## monoclinic ZnCd₅S₄Se₂ (space group #8)
DFT-r2SCAN results
volume per atom: 25.5 Å^3/atom

## trigonal MgSnSeO₆ (space group #149)
SevenNet-0+D3(BJ) (machine-learned potential) results
volume per atom: 11.2 Å^3/atom

## wurtzite beryllium sulfide, at p = 3 GPa
DFT-r2SCAN results
volume per atom: 14.1 Å^3/atom

## 4H-SiC (space group P63mc), -1.2% biaxial strain in the (0001) plane
SCAN+rVV10 results
volume per atom: 10.1 Å^3/atom
experiment: unstrained SiC (R3m): volume 10.33 Å³/atom (diffraction)

## tetragonal Ti₄RhAg (space group #123)
DFT-r2SCAN results
volume per atom: 16.2 Å^3/atom

## tetragonal NaLi₂AuI₄ (space group #121)
SevenNet-0 (machine-learned potential) results
volume per atom: 35.7 Å^3/atom

## trigonal Ti₄SnS₅Se₅ (space group #156)
r2SCAN+rVV10 results
volume per atom: 21.5 Å^3/atom

## In4BAs5 (space group R3m)
DFT-PBEsol results
volume per atom: 25.3 Å^3/atom